Experimentally, unstrained PtGa2 (Fm-3m) has a resistivity of 19.05 μΩ cm (single crystal, 293 K, four-probe). With r2SCAN meta-GGA, we obtain for fluorite-type PtGa2 (space group Fm-3m) (+2% biaxial strain in the (110) plane) a room-temperature resistivity of 11.5 micro-ohm cm.